Calculated properties

formula, space group, system, functional, remark, result, experiment
CsKIn₂F₆, #146, under biaxial strain of +1.6% in the (10-10) plane, r²SCAN, -, cell parameter along the c axis 15.79 Å; mass density 4.299 g/cm3; avg. NN distance rNN 2.290 Å; shortest F–neighbor distance in the first coordination shell 2.090 Å; maximum distance from F to its first-shell neighbors 2.107 Å; lattice strain Δd/d0 of the (10-10) planes -1.924 %, -
C4H5N3O5, P-1, +1.5% biaxial strain in the (001) plane, HSE06+D3, doubtful: two programs disagree under rVV10, cell parameter along the c axis 8.133 Å, "C4H5N3O5 (P-1): a = 6.302, b = 6.923, c = 8.233 Å (single crystal, 170 K, single-crystal X-ray diffraction, on the paper's own axes)"
Pb₃CdSe₄, #123, under biaxial strain of -2% in the (100) plane, r²SCAN, -, cell parameter along the c axis 11.85 Å; mass density 7.958 g/cm3; avg. NN distance rNN 2.882 Å; shortest Cd–neighbor distance in the first coordination shell 2.777 Å; maximum distance from Cd to its first-shell neighbors 3.042 Å; lattice strain Δd/d0 of the (100) planes 1.618 %, -
In4Ga2Se5S, P3m1, -2.4% uniaxial strain along [1-100], HSE06+D3, doubtful: the cell may not be fully relaxed, cell parameter along the c axis 25.24 Å; average strain perpendicular to the loading direction 0.486 %, -
Eu2PBr, R-3m, +2% uniaxial strain along [11-20], GGA-PBEsol, -, cell parameter along the c axis 20.76 Å; mass density 6.429 g/cm3; avg. NN distance rNN 2.923 Å; shortest Br–neighbor distance in the first coordination shell 3.114 Å; maximum distance from Br to its first-shell neighbors 3.130 Å; average strain perpendicular to the loading direction -0.525 %, "unstrained Eu2PBr (R-3m): a = 4.385, c = 21.9 Å (diffraction)"
ScRhIn5, P4/mmm, +1% uniaxial strain along [100], r²SCAN, -, cell parameter along the c axis 7.277 Å; mass density 7.798 g/cm3; avg. NN distance rNN 2.851 Å; shortest In–neighbor distance in the first coordination shell 2.731 Å; maximum distance from In to its first-shell neighbors 3.250 Å; average strain perpendicular to the loading direction -0.240 %, -
Nb₄O₅, #137, under biaxial strain of +1.2% in the (100) plane, r²SCAN, -, cell parameter along the c axis 4.868 Å; mass density 6.938 g/cm3; avg. NN distance rNN 2.102 Å; shortest O–neighbor distance in the first coordination shell 2.087 Å; maximum distance from O to its first-shell neighbors 2.215 Å; lattice strain Δd/d0 of the (100) planes -1.088 %, "unstrained Nb4O5 (P42/nmc): a = 6.651, c = 4.814 Å (diffraction)"
Ru₄CuAl₅, #123, -1.5% strain applied along the [100] axis, r²SCAN, -, cell parameter along the c axis 14.62 Å; mass density 7.607 g/cm3; avg. NN distance rNN 2.552 Å; shortest Cu–neighbor distance in the first coordination shell 2.603 Å; maximum distance from Cu to its first-shell neighbors 3.032 Å; average strain perpendicular to the loading direction 0.479 %, -
VMn₂Ge, #123, under biaxial strain of -1.2% in the (100) plane, GGA-PBEsol, -, cell parameter along the c axis 2.910 Å; mass density 8.491 g/cm3; avg. NN distance rNN 2.440 Å; shortest Ge–neighbor distance in the first coordination shell 2.440 Å; maximum distance from Ge to its first-shell neighbors 2.475 Å; lattice strain Δd/d0 of the (100) planes 1.015 %, -
BaCa2NP, P4/mmm, -, r²SCAN, doubtful, cell parameter along the c axis 5.338 Å; Ba-site bond length averaged over the 2 nearest neighbours 2.669 Å, -
In3Bi3Se7S, R3m, +1.5% biaxial strain in the (11-20) plane, r²SCAN, -, cell parameter along the c axis 20.73 Å; mass density 6.069 g/cm3; avg. NN distance rNN 2.739 Å; shortest Se–neighbor distance in the first coordination shell 2.687 Å; maximum distance from Se to its first-shell neighbors 3.003 Å, -
La₃YIn₄, #123, +3% strain applied along the [100] axis, r²SCAN, -, cell parameter along the c axis 15.59 Å; mass density 6.698 g/cm3; avg. NN distance rNN 3.361 Å; shortest In–neighbor distance in the first coordination shell 3.259 Å; maximum distance from In to its first-shell neighbors 4.070 Å; average strain perpendicular to the loading direction -1.304 %, -
HfZr₄Zn₅, #123, +0.8% strain applied along the [100] axis, r²SCAN, -, cell parameter along the c axis 16.53 Å; mass density 7.925 g/cm3; avg. NN distance rNN 2.865 Å; shortest Zn–neighbor distance in the first coordination shell 2.838 Å; maximum distance from Zn to its first-shell neighbors 3.352 Å; average strain perpendicular to the loading direction -0.320 %, -
HgInSbSe, #160, -, GGA-PBEsol, doubtful, cell parameter along the c axis 21.75 Å, -
ZrNi₂Si₂, #139, under biaxial strain of -2% in the (100) plane, r²SCAN, -, cell parameter along the c axis 9.449 Å; mass density 6.632 g/cm3; avg. NN distance rNN 2.356 Å; shortest Si–neighbor distance in the first coordination shell 2.223 Å; maximum distance from Si to its first-shell neighbors 2.294 Å; lattice strain Δd/d0 of the (100) planes 1.793 %, "unstrained ZrNi2Si2 (I4/mmm): a = 3.75, c = 9.68 Å (diffraction)"
Ba₂CdF₆, #139, -, HSE, doubtful: two programs disagree under PBEsol, cell parameter along the c axis 15.83 Å, -
strontium superoxide, #10, -, r²SCAN, doubtful, cell parameter along the c axis 6.151 Å, -
VPt₂Al₄, #166, +1% strain applied along the [1-100] axis, GGA-PBEsol, not the ground state, cell parameter along the c axis 20.46 Å; mass density 8.473 g/cm3; avg. NN distance rNN 2.546 Å; shortest Pt–neighbor distance in the first coordination shell 2.527 Å; maximum distance from Pt to its first-shell neighbors 2.980 Å; average strain perpendicular to the loading direction -0.268 %, -
Cs₂CuAuCl₂Br₄, #139, -1% strain applied along the [100] axis, HSE, -, cell parameter along the c axis 11.24 Å; mass density 4.545 g/cm3; avg. NN distance rNN 2.650 Å; shortest Br–neighbor distance in the first coordination shell 2.459 Å; maximum distance from Br to its first-shell neighbors 3.001 Å; average strain perpendicular to the loading direction 0.366 %, -
In4Al2P3Sb2As, R3, -1.5% biaxial strain in the (10-10) plane, HSE, -, cell parameter along the c axis 20.68 Å; mass density 4.836 g/cm3; avg. NN distance rNN 2.529 Å; shortest Sb–neighbor distance in the first coordination shell 2.625 Å; maximum distance from Sb to its first-shell neighbors 2.740 Å; lattice strain Δd/d0 of the (10-10) planes 1.137 %, -
Co₃Ga₂In₂, #166, under biaxial strain of +0.75% in the (10-10) plane, r²SCAN, -, cell parameter along the c axis 19.80 Å; mass density 8.695 g/cm3; avg. NN distance rNN 2.450 Å; shortest In–neighbor distance in the first coordination shell 2.552 Å; maximum distance from In to its first-shell neighbors 3.187 Å; lattice strain Δd/d0 of the (10-10) planes -0.635 %, -
C40H60N2O6, P-1, at 4 GPa, rVV10, doubtful, cell parameter along the c axis 16.12 Å, "C40H60N2O6 (P-1): a = 5.097, b = 10.746, c = 16.604 Å (single crystal, 120 K, single-crystal X-ray diffraction, on the paper's own axes)"
tetragonal CHN, #107, external pressure of 0.5 GPa, HSE06+D3, -, cell parameter along the c axis 4.233 Å; mass density 1.155 g/cm3; avg. NN distance rNN 1.105 Å; shortest C–neighbor distance in the first coordination shell 1.083 Å; maximum distance from C to its first-shell neighbors 1.149 Å; volume change -6.625 %, "CHN (phase I (tetragonal, high-temperature), I4mm) at ambient pressure: a = 4.63, c = 4.34 Å (diffraction)"
BaRhIrSn₂, #119, under biaxial strain of +2.4% in the (100) plane, r²SCAN, -, cell parameter along the c axis 12.32 Å; mass density 8.929 g/cm3; avg. NN distance rNN 2.809 Å; shortest Ir–neighbor distance in the first coordination shell 2.607 Å; maximum distance from Ir to its first-shell neighbors 2.637 Å; lattice strain Δd/d0 of the (100) planes -1.830 %, -